Relaxed structures from a DFT study of interstitial P in Si2ON2 (Cmc21)

They can include metastable forms and reference structures, such as a clean host or a free molecule. Learned potentials proposed many of the starting structures, and made any amorphous part.

A periodic cell (N32O16PSi32, charge -3), relaxed in r2SCAN with forces of up to 0.21 eV/Å left:
81
Lattice="8.8846 -5.5009 0 -8.8846 -5.5009 0 0 -5.5009 -9.712" pbc="T T T"
O 4.554 -12.588 -9.656
Si -1.598 -10.305 -9.71
Si 1.597 -10.304 -9.709
O -4.554 -12.588 -9.646
O -0.001 -9.943 -9.585
P 0.001 -14.62 -9.203
N -6.959 -11.74 -8.994
N 6.958 -11.742 -8.994
N -6.031 -9.026 -9.013
N -2.457 -8.984 -8.977
N 2.453 -8.982 -8.976
N 6.03 -9.028 -9.014
N -2.188 -11.685 -8.917
N 2.192 -11.682 -8.915
O 0.001 -12.128 -8.215
Si -2.805 -9.15 -7.301
Si -5.929 -9.103 -7.308
Si 2.802 -9.149 -7.301
Si 5.927 -9.103 -7.309
Si -1.574 -6.346 -7.332
Si 1.57 -6.346 -7.331
Si -1.297 -11.927 -7.224
Si 1.298 -11.926 -7.223
O -0.002 -6.628 -7.022
O -4.37 -9.411 -6.927
O 4.368 -9.407 -6.928
N -2.431 -13.14 -6.57
N 2.431 -13.139 -6.568
N -6.839 -10.383 -6.562
N -1.85 -10.353 -6.565
N 1.851 -10.354 -6.563
N 6.836 -10.383 -6.562
N -2.451 -7.618 -6.568
N 2.447 -7.617 -6.567
O -0.002 -12.047 -5.996
Si -1.516 -10.246 -4.892
Si 1.518 -10.245 -4.89
Si -6.06 -7.479 -4.915
Si -2.878 -7.499 -4.911
Si 2.877 -7.497 -4.911
Si 6.059 -7.479 -4.917
Si -1.594 -4.747 -4.918
Si 1.592 -4.747 -4.918
O -4.463 -7.208 -4.699
O 4.463 -7.205 -4.701
O -0.001 -4.498 -4.726
O 0.001 -9.805 -4.464
N -2.011 -11.709 -4.108
N 2.012 -11.708 -4.107
N -6.455 -8.977 -4.133
N -2.499 -8.995 -4.146
N 2.5 -8.993 -4.145
N 6.452 -8.977 -4.133
N -1.992 -6.239 -4.133
N 1.991 -6.239 -4.132
Si -2.916 -9.126 -2.481
Si 2.915 -9.123 -2.48
Si -1.59 -6.412 -2.46
Si 1.587 -6.411 -2.459
Si -7.291 -6.344 -2.461
Si 7.292 -6.344 -2.462
Si -2.795 -3.637 -2.467
Si 2.794 -3.638 -2.466
O 0.001 -12.052 -2.259
O -4.505 -9.396 -2.278
O 4.504 -9.391 -2.275
O -0.002 -6.721 -2.3
N -2.105 -10.407 -1.698
N 2.106 -10.406 -1.698
N -6.513 -7.666 -1.701
N 6.517 -7.667 -1.702
N -2.529 -7.632 -1.701
N 2.524 -7.631 -1.699
N -1.945 -4.908 -1.702
N 1.942 -4.907 -1.702
Si -2.972 -7.444 -0.011
Si 2.972 -7.442 -0.012
Si -7.174 -4.666 -0.018
Si 7.173 -4.668 -0.019
Si -2.786 -1.995 -0.047
Si 2.786 -1.994 -0.045

A periodic cell (N32O16PSi32, charge -2, atomic moments summing to 0.6 μB), relaxed in r2SCAN with forces of up to 0.36 eV/Å left:
81
Lattice="8.8846 -5.5009 0 -8.8846 -5.5009 0 0 -5.5009 -9.712" pbc="T T T"
Si -2.952 -12.948 -9.702
Si 2.955 -12.948 -9.704
Si -1.579 -10.213 -9.686
Si 1.581 -10.213 -9.686
Si -2.806 -7.411 -9.707
Si 2.809 -7.412 -9.707
Si -7.437 -10.089 -9.632
Si 7.44 -10.09 -9.633
O -4.509 -12.518 -9.487
O 4.512 -12.517 -9.491
O 0.001 -9.91 -9.424
N -7.043 -11.714 -8.968
N 7.045 -11.713 -8.967
N -6.176 -8.976 -8.999
N -2.493 -8.953 -8.952
N 2.495 -8.953 -8.952
N 6.18 -8.977 -8.998
N -1.969 -11.726 -8.94
N 1.972 -11.727 -8.941
P 0.003 -14.91 -7.975
Si -1.579 -11.843 -7.267
Si 1.581 -11.843 -7.268
Si -5.987 -9.095 -7.292
Si -2.848 -9.07 -7.271
Si 2.85 -9.07 -7.271
Si 5.989 -9.095 -7.291
Si -1.535 -6.303 -7.284
Si 1.537 -6.303 -7.285
O 0.001 -11.985 -6.963
O -4.41 -9.342 -6.983
O 4.412 -9.342 -6.984
O 0.001 -6.696 -6.865
N -2.473 -13.099 -6.514
N 2.475 -13.098 -6.514
N -6.745 -10.405 -6.452
N 6.748 -10.405 -6.452
N -1.983 -10.341 -6.509
N 1.985 -10.341 -6.509
N -2.455 -7.584 -6.517
N 2.457 -7.583 -6.517
Si 2.867 -7.45 -4.854
Si -2.864 -7.45 -4.853
Si -1.58 -10.193 -4.843
Si 1.583 -10.192 -4.843
Si 6.036 -7.45 -4.843
Si -6.033 -7.45 -4.844
Si -1.597 -4.722 -4.849
Si 1.6 -4.722 -4.849
O 0.001 -4.444 -4.688
O 0.002 -9.87 -4.626
O -4.449 -7.149 -4.621
O 4.452 -7.149 -4.621
N -1.957 -11.696 -4.084
N 1.96 -11.696 -4.084
N -2.496 -8.954 -4.075
N 2.499 -8.954 -4.076
N -6.446 -8.943 -4.078
N 6.449 -8.943 -4.077
N -1.96 -6.214 -4.061
N 1.963 -6.214 -4.061
Si -2.907 -9.124 -2.395
Si 2.909 -9.124 -2.395
Si -1.578 -6.382 -2.399
Si 1.579 -6.381 -2.399
Si -7.291 -6.298 -2.393
Si 7.295 -6.298 -2.392
Si -2.807 -3.593 -2.413
Si 2.81 -3.593 -2.413
O 0.002 -12.076 -2.21
O -4.502 -9.381 -2.22
O 4.505 -9.38 -2.219
O 0.001 -6.7 -2.173
N -6.461 -7.614 -1.654
N -2.535 -7.593 -1.656
N 2.536 -7.593 -1.657
N 6.465 -7.615 -1.653
N -1.922 -4.859 -1.651
N 1.923 -4.859 -1.651
N -2.128 -10.397 -1.608
N 2.13 -10.397 -1.608
O 0.001 -9.612 -0.688

A periodic cell (N32O16PSi32, charge -2, atomic moments summing to 0.6 μB), relaxed in r2SCAN with forces of up to 0.20 eV/Å left:
81
Lattice="8.8846 -5.5009 0 -8.8846 -5.5009 0 0 -5.5009 -9.712" pbc="T T T"
Si -1.593 -10.282 -9.697
Si 1.59 -10.282 -9.697
O -4.533 -12.549 -9.588
O 4.532 -12.546 -9.595
O -0.001 -9.994 -9.448
N -6.981 -11.716 -8.988
N 6.98 -11.717 -8.988
N -6.079 -8.998 -8.983
N -2.485 -8.978 -8.98
N 2.481 -8.978 -8.98
N 6.081 -8.998 -8.983
N -2.052 -11.725 -8.931
N 2.052 -11.725 -8.931
O 0 -12.881 -8.031
Si -1.299 -12.014 -7.261
Si 1.298 -12.015 -7.26
Si -2.822 -9.159 -7.295
Si 2.821 -9.159 -7.296
Si -5.939 -9.104 -7.282
Si 5.938 -9.103 -7.282
Si -1.574 -6.356 -7.315
Si 1.572 -6.356 -7.315
O -0.001 -6.647 -7.033
O -4.388 -9.429 -6.931
O 4.386 -9.427 -6.933
N -6.889 -10.366 -6.567
N -1.891 -10.387 -6.595
N 1.891 -10.389 -6.594
N 6.888 -10.366 -6.566
N -2.473 -7.615 -6.569
N 2.471 -7.615 -6.568
N -2.451 -13.138 -6.545
N 2.451 -13.138 -6.545
O -0.001 -11.846 -6.11
Si -1.512 -10.239 -4.928
Si 1.512 -10.239 -4.928
Si -6.054 -7.466 -4.895
Si -2.885 -7.492 -4.903
Si 2.885 -7.491 -4.903
Si 6.054 -7.465 -4.896
Si -1.586 -4.735 -4.903
Si 1.585 -4.736 -4.903
O -4.465 -7.184 -4.666
O 4.464 -7.184 -4.667
O 0 -4.474 -4.691
O 0 -9.761 -4.505
N -2.509 -8.997 -4.156
N 2.509 -8.997 -4.156
N -1.968 -11.708 -4.116
N 1.968 -11.709 -4.115
N -6.453 -8.969 -4.123
N 6.452 -8.969 -4.122
N -1.992 -6.23 -4.131
N 1.991 -6.23 -4.13
Si -2.938 -9.115 -2.496
Si 2.937 -9.115 -2.496
Si -1.589 -6.401 -2.46
Si 1.586 -6.401 -2.459
Si -7.291 -6.329 -2.458
Si 7.291 -6.329 -2.459
Si -2.785 -3.624 -2.455
Si 2.784 -3.625 -2.455
O -4.519 -9.385 -2.259
O 4.518 -9.382 -2.258
O -0.002 -6.709 -2.309
O 0 -11.996 -2.21
N -2.155 -10.407 -1.694
N 2.155 -10.407 -1.695
N -6.507 -7.647 -1.69
N -2.547 -7.617 -1.705
N 2.543 -7.618 -1.704
N 6.508 -7.647 -1.691
N -1.922 -4.891 -1.684
N 1.919 -4.892 -1.684
P 0 -8.966 -0.051
Si -2.957 -7.432 -0.011
Si 2.956 -7.431 -0.012
Si -7.129 -4.657 -0.03
Si 7.13 -4.657 -0.03
Si -2.803 -1.972 -0.038
Si 2.802 -1.972 -0.037

A periodic cell (N64O32PSi64, charge -3), relaxed in r2SCAN:
161
Lattice="-8.8846 0 9.712 8.8846 0 9.712 -8.8846 11.0019 0" pbc="T T T"
N -6.36 7.555 0.747
Si -2.934 1.957 2.419
Si -5.993 7.431 2.422
Si -7.303 10.203 2.386
O -4.423 7.106 2.668
O -8.884 9.885 2.65
N -2.034 0.667 3.166
N 2.036 0.667 3.167
N -2.43 3.424 3.162
N -6.927 6.194 3.181
N -6.399 8.934 3.168
Si -1.584 0.83 4.807
Si 1.585 0.83 4.808
Si -5.997 3.576 4.848
Si -2.824 3.586 4.813
Si -1.509 6.311 4.83
Si -11.753 9.084 4.836
Si -6.015 9.084 4.837
Si -7.303 6.323 4.857
O 0.001 1.097 5.014
O -4.419 3.869 5.049
O -8.884 6.63 5.086
O -4.44 9.399 5.085
N -6.38 2.069 5.606
N -2.445 2.085 5.6
N 2.446 2.086 5.6
N -6.914 4.819 5.61
N -2.009 4.857 5.63
N -6.393 7.578 5.602
N -2.501 7.554 5.584
N -10.84 10.329 5.596
N -6.928 10.329 5.596
Si -5.97 1.938 7.281
Si -2.812 1.938 7.263
Si 2.814 1.939 7.263
Si -7.297 4.66 7.295
Si -1.574 4.696 7.261
Si 1.577 4.697 7.261
Si -11.739 7.418 7.281
Si -6.028 7.418 7.281
Si -2.869 7.414 7.252
Si -10.457 10.177 7.262
Si -7.311 10.177 7.262
Si -1.59 10.185 7.288
O -4.386 1.648 7.481
O 4.387 1.646 7.479
O -8.884 4.346 7.469
O 0.001 4.418 7.488
O -4.448 7.118 7.507
O -8.884 9.85 7.489
N -6.805 0.648 8.026
N 6.806 0.647 8.025
N -1.926 0.678 8.034
N 1.927 0.678 8.034
N -6.339 3.442 8.042
N -2.394 3.41 8.042
N 2.398 3.411 8.042
N -10.831 6.178 8.027
N -6.937 6.178 8.027
N -1.964 6.182 8.045
N 1.965 6.183 8.045
N -11.364 8.934 8.023
N -6.405 8.935 8.022
N -2.482 8.908 8.026
Si -1.571 0.829 9.709
Si 1.572 0.829 9.709
Si -7.166 0.882 9.721
Si 7.166 0.881 9.72
Si -5.904 3.631 9.735
Si -2.786 3.586 9.699
Si 2.789 3.587 9.699
Si 5.906 3.63 9.735
Si -10.475 6.27 9.732
Si -7.291 6.27 9.733
Si -1.566 6.343 9.705
Si 1.567 6.343 9.705
Si -14.873 9.063 9.691
Si -11.721 9.07 9.7
Si -6.047 9.071 9.7
Si -2.895 9.063 9.69
O -4.319 4.005 9.85
O 4.321 4.006 9.853
O -8.883 6.636 9.86
O 0 6.731 9.927
O -13.298 9.391 9.907
O -4.47 9.391 9.905
O 0.001 1.163 9.954
P -8.884 1.878 10.323
N -6.024 2.037 10.425
N 6.024 2.036 10.424
N -15.758 10.306 10.446
N -2.01 10.306 10.446
N -2.48 2.072 10.479
N 2.481 2.073 10.479
N -1.85 4.816 10.465
N 1.851 4.817 10.464
N -11.071 4.891 10.523
N -6.694 4.893 10.524
N -11.343 7.591 10.46
N -6.425 7.593 10.461
N -2.523 7.554 10.459
N -10.823 10.33 10.463
N -6.945 10.331 10.463
O -8.883 4.431 11.221
Si -5.949 1.957 12.132
Si -1.56 4.691 12.149
Si 1.56 4.691 12.149
Si -11.718 7.396 12.126
Si -6.05 7.397 12.126
Si -2.89 7.431 12.134
Si -10.455 10.168 12.138
Si -7.312 10.168 12.138
Si -1.581 10.203 12.098
Si -2.842 1.932 12.157
Si 2.844 1.933 12.157
Si -10.183 4.642 12.214
Si -7.583 4.643 12.214
O -4.46 7.106 12.38
O -8.884 9.826 12.366
O -4.388 1.635 12.524
O 4.39 1.637 12.524
O 0 4.375 12.452
N -1.901 0.687 12.892
N 1.904 0.687 12.892
N -6.452 3.425 12.874
N -2.469 3.445 12.894
N 2.47 3.445 12.893
N -10.756 6.211 12.877
N -7.012 6.212 12.877
N -1.956 6.194 12.893
N -11.393 8.94 12.879
N -6.374 8.941 12.879
N -2.484 8.934 12.88
O -8.884 4.546 13.442
Si -6.058 3.586 14.526
Si -7.373 6.312 14.543
Si -1.571 0.823 14.578
Si 1.573 0.823 14.578
Si -2.885 3.575 14.56
Si -1.58 6.322 14.569
Si -11.748 9.061 14.555
Si -6.02 9.062 14.555
O 0.001 1.152 14.84
O -4.463 3.868 14.762
O -4.443 9.399 14.797
O -8.884 6.765 14.977
N -2.502 2.069 15.318
N -1.969 4.819 15.322
N -6.873 4.857 15.342
N -6.382 7.555 15.297
N -2.49 7.577 15.314
N -10.825 10.309 15.312
N -6.942 10.309 15.313
Si -2.913 1.938 16.993
Si -1.586 4.66 17.007
Si -6.014 7.415 16.964
Si -7.293 10.186 17
O -4.436 7.118 17.22
O -8.884 9.933 17.241
N -6.399 8.909 17.739
N -2.545 3.442 17.753

A periodic cell (N32O16PSi32, charge -3), relaxed in HSE06 with forces of up to 0.16 eV/Å left:
81
Lattice="8.8846 -5.5009 0 -8.8846 -5.5009 0 0 -5.5009 -9.712" pbc="T T T"
O -4.55 -12.595 -9.651
O 4.55 -12.594 -9.659
Si -1.597 -10.307 -9.709
Si 1.595 -10.306 -9.709
O -0.001 -9.948 -9.592
P -0.003 -14.623 -9.171
N -6.955 -11.735 -8.996
N 6.954 -11.737 -8.996
N -6.03 -9.024 -9.011
N -2.452 -8.982 -8.978
N 2.448 -8.981 -8.978
N 6.03 -9.025 -9.011
N -2.189 -11.685 -8.918
N 2.191 -11.683 -8.916
O 0.001 -12.118 -8.21
Si -2.804 -9.15 -7.302
Si -5.93 -9.102 -7.31
Si 2.801 -9.149 -7.303
Si 5.929 -9.102 -7.31
Si -1.573 -6.341 -7.335
Si 1.571 -6.341 -7.334
Si -1.299 -11.926 -7.221
Si 1.299 -11.926 -7.22
O -0.002 -6.622 -7.034
O -4.37 -9.406 -6.937
O 4.368 -9.402 -6.938
N -2.433 -13.139 -6.568
N 2.434 -13.139 -6.567
N -6.834 -10.383 -6.559
N -1.85 -10.353 -6.566
N 1.851 -10.354 -6.564
N 6.831 -10.384 -6.558
N -2.445 -7.619 -6.57
N 2.442 -7.618 -6.568
O -0.002 -12.036 -6.006
Si -1.515 -10.25 -4.894
Si 1.517 -10.249 -4.893
Si -6.058 -7.479 -4.915
Si -2.875 -7.502 -4.913
Si 2.875 -7.5 -4.912
Si 6.058 -7.48 -4.916
Si -1.593 -4.747 -4.916
Si 1.591 -4.747 -4.916
O -4.46 -7.214 -4.705
O 4.46 -7.212 -4.707
O -0.001 -4.504 -4.728
O 0.001 -9.811 -4.47
N -2.016 -11.708 -4.105
N 2.017 -11.707 -4.104
N -6.456 -8.976 -4.131
N -2.494 -8.997 -4.145
N 2.495 -8.996 -4.145
N 6.453 -8.977 -4.131
N -1.995 -6.239 -4.132
N 1.994 -6.238 -4.131
Si -2.914 -9.128 -2.48
Si 2.913 -9.126 -2.479
Si -1.589 -6.413 -2.461
Si 1.587 -6.413 -2.46
Si -7.29 -6.344 -2.459
Si 7.291 -6.345 -2.46
Si -2.797 -3.639 -2.466
Si 2.796 -3.64 -2.466
O 0 -12.04 -2.255
O -4.503 -9.391 -2.281
O 4.502 -9.387 -2.279
O -0.002 -6.718 -2.304
N -2.109 -10.411 -1.691
N 2.109 -10.41 -1.691
N -6.519 -7.671 -1.699
N 6.522 -7.672 -1.699
N -2.525 -7.635 -1.7
N 2.521 -7.634 -1.699
N -1.946 -4.911 -1.701
N 1.943 -4.91 -1.701
Si -2.968 -7.445 -0.012
Si 2.967 -7.444 -0.012
Si -7.175 -4.659 -0.013
Si 7.175 -4.66 -0.013
Si -2.789 -1.994 -0.047
Si 2.788 -1.993 -0.045

A periodic cell (N32O16PSi32, charge -3), relaxed in DD-RSH-CAM with forces of up to 0.13 eV/Å left:
81
Lattice="8.8846 -5.5009 0 -8.8846 -5.5009 0 0 -5.5009 -9.712" pbc="T T T"
O -4.543 -12.659 -9.688
O 4.543 -12.658 -9.694
Si -1.596 -10.314 -9.709
Si 1.594 -10.314 -9.709
O -0.001 -10.004 -9.619
P -0.001 -14.66 -9.202
N -6.899 -11.733 -8.979
N 6.898 -11.734 -8.979
N -6.064 -9.015 -8.997
N -2.426 -8.982 -8.967
N 2.423 -8.982 -8.967
N 6.064 -9.016 -8.998
N -2.192 -11.689 -8.92
N 2.193 -11.688 -8.919
O 0 -12.121 -8.192
Si -5.93 -9.093 -7.304
Si -2.797 -9.142 -7.298
Si 2.795 -9.141 -7.297
Si 5.929 -9.093 -7.304
Si -1.577 -6.335 -7.331
Si 1.575 -6.334 -7.331
Si -1.29 -11.923 -7.212
Si 1.29 -11.923 -7.212
O -0.001 -6.575 -7.084
O -4.366 -9.352 -6.969
O 4.364 -9.349 -6.969
N -2.408 -13.147 -6.555
N 2.408 -13.146 -6.555
N -1.873 -10.359 -6.554
N 1.873 -10.361 -6.553
N -2.414 -7.624 -6.552
N 2.412 -7.623 -6.551
N -6.809 -10.389 -6.547
N 6.806 -10.389 -6.547
O -0.001 -12.006 -6.016
Si -1.518 -10.254 -4.889
Si 1.518 -10.253 -4.888
Si -6.065 -7.487 -4.911
Si -2.879 -7.508 -4.907
Si 2.878 -7.507 -4.908
Si 6.064 -7.487 -4.911
Si -1.594 -4.757 -4.914
Si 1.593 -4.757 -4.913
O -0.001 -4.566 -4.759
O -4.466 -7.265 -4.731
O 4.466 -7.264 -4.732
O 0 -9.845 -4.494
N -2.028 -11.707 -4.097
N 2.028 -11.707 -4.097
N -6.489 -8.972 -4.121
N -2.478 -8.993 -4.134
N 2.478 -8.992 -4.134
N 6.487 -8.973 -4.121
N -2.025 -6.234 -4.12
N 2.024 -6.234 -4.119
Si -2.919 -9.116 -2.478
Si 2.918 -9.115 -2.478
Si -1.591 -6.403 -2.458
Si 1.588 -6.402 -2.458
Si -7.29 -6.332 -2.454
Si 7.291 -6.333 -2.454
Si -2.791 -3.626 -2.464
Si 2.79 -3.626 -2.464
O 0 -11.965 -2.272
O -4.509 -9.319 -2.312
O 4.508 -9.316 -2.31
O -0.001 -6.652 -2.332
N -2.153 -10.416 -1.683
N 2.152 -10.415 -1.683
N -6.551 -7.67 -1.687
N 6.552 -7.671 -1.687
N -2.493 -7.64 -1.691
N 2.489 -7.64 -1.69
N -1.979 -4.913 -1.691
N 1.976 -4.912 -1.691
Si -2.96 -7.452 -0.012
Si 2.959 -7.451 -0.013
Si -7.15 -4.677 -0.012
Si 7.149 -4.678 -0.012
Si -2.794 -2.007 -0.044
Si 2.794 -2.007 -0.043
